DFT results

[PBEsol+D3(BJ)] MgHg2S3 (space group P-3m1), fixed MgHg2Se3 cell (remark: doubtful: the average over energy may be far from the value at the Fermi level itself, and can even change the other way): average DOS within approximately ±0.2 eV of the Fermi level = 0.409 states/eV per atom
[DFT (PBEsol)] CdHgZnSe3 (space group P3m1): mean atomic volume = 26.5 Å³ per atom
[SevenNet-0 (machine-learned potential)] Ag3SeO3F3 (space group R3) (remark: without LO-TO splitting): top zone-centre optical mode = 586 cm-1
[DFT (PBEsol)] Rh3Ni3Cu (space group Cm), fixed Co3Ni3Cu cell: calculated energy band gap = 0.00 eV
[HSE06+D3(BJ)] C14H8N2 (space group P2_1), under 1.5 GPa (remark: doubtful: the cell isn't fully relaxed): mean atomic volume = 9.3 Å³ per atom; vs experiment: C14H8N2 (P21) at ambient pressure: volume = 10.79 Å³/atom (173 K, diffraction)
[DFT (PBEsol)] ScAgSi2 (space group P4/nmm) (remark: without LO-TO splitting): top zone-centre optical mode = 322 cm-1
[rev-vdW-DF2] Hf2SnSSe5 (space group P3m1): hole effective mass (harmonic mean over directions) = 0.276 m_e
[optPBE-vdW] TiAl8 (space group I4/mmm): average DOS within approximately ±0.2 eV of the Fermi level = 0.572 states/eV per atom
[PET-OMat-S (machine-learned potential)] Sr2Zn2GeSn (space group P-6m2): mean atomic volume = 27.0 Å³ per atom
[DFT (PBEsol)] Ba6InBiSb (space group P-6): calculated energy band gap = 0.00 eV
[vdW-DF] Mg4HgS5 (space group R-3m) (remark: doubtful: it includes the strain energy of another functional's geometry): formation energy = -1.35 eV atom⁻¹
[mTASK] C5H12Cl2N4OZn (space group P-1), at 3 GPa (remark: doubtful): hole effective mass (harmonic mean over directions) = 5.295 m_e
[rVV10] C16H4Cl4N4 (space group P-1), +0.5% biaxial strain in the (001) plane (remark: doubtful): hole effective mass (harmonic mean over directions) = 1.263 m_e
[WC] RbNaPo (space group P4/nmm): strong optical absorption onset E_onset at 10 μm⁻¹ = 2.464 eV, reflectivity at 589 nm = 21.12 %, refractive index at a wavelength of 589 nm = 2.652, k at 589 nm = 0.333, refractive index at a wavelength of 193 nm = 0.854, k at 193 nm = 1.312
[DFT (PBEsol)] SrSbAsO6 (space group P-31c): direction-averaged optical dielectric constant = 3.526, strong optical absorption onset E_onset at 10 μm⁻¹ = 4.157 eV, reflectivity at 589 nm = 11.18 %, refractive index at a wavelength of 589 nm = 2.005, k at 589 nm = 0.000, refractive index at a wavelength of 193 nm = 1.929
[r2SCANh] B4P3As (space group P3m1), +2.4% shear strain between [11-20] and [1-100]: calculated direct band gap = 2.934 eV